Ga3Al4As6Sb (Imm2) by r²SCAN => volume per atom 23.7 Å^3/atom
Zr3Co4Ge2Si2 (Immm) by MACE-MPA-0 (machine-learned potential) => volume per atom 14.7 Å^3/atom
BaSeP2O8 (C2/m), -3% biaxial strain in the (001) plane by BEEF-vdW => volume per atom 13.9 Å^3/atom
La3Au3Bi4 (I-43d), at 2 GPa by r²SCAN => volume per atom 27.3 Å^3/atom
AgHfNbC (P2/m) by GGA-PBEsol => volume per atom 15.5 Å^3/atom
Sr3Ta2HfO9 (P-3m1) by rev-vdW-DF2 => volume per atom 13.5 Å^3/atom
GeSe (Pm-3m) by HSE => volume per atom 20.2 Å^3/atom; vs experiment: GeSe (Pnma): volume = 22.91 Å³/atom (diffraction)
Co2PtNi2Al5 (Amm2) by PET-OMat-S (machine-learned potential) => volume per atom 12.5 Å^3/atom
PbMn2Cl6 (P-31m), ε_[0001] = +1%, uniaxial by GGA-PBEsol => volume per atom 24.8 Å^3/atom
FePtNi (Amm2) by SevenNet-l3i5 (machine-learned potential) (remark: doubtful: it relaxed to a cell whose proportions differ from the given one's by over 8%) => volume per atom 12.8 Å^3/atom
Sr2Pt4AgSb3 (P-4m2), ε_[001] = -4.5%, uniaxial by PET-MAD-S 1.6 (machine-learned potential) => volume per atom 22.6 Å^3/atom
gamma-Nb4N3 (I4/mmm), ε_[110] = +0.75%, uniaxial by PET-OMat-S (machine-learned potential) => volume per atom 12.2 Å^3/atom
CuHg2InS4 (Cm) by r²SCAN => volume per atom 23.6 Å^3/atom
Zr4Cu3 (I4/mmm) by SOGGA => volume per atom 17.5 Å^3/atom
ScPt5As (P4/mmm) by r²SCAN => volume per atom 16.2 Å^3/atom
PuIn2 (Fd-3m) by PET-OMat-S (machine-learned potential) => volume per atom 26.0 Å^3/atom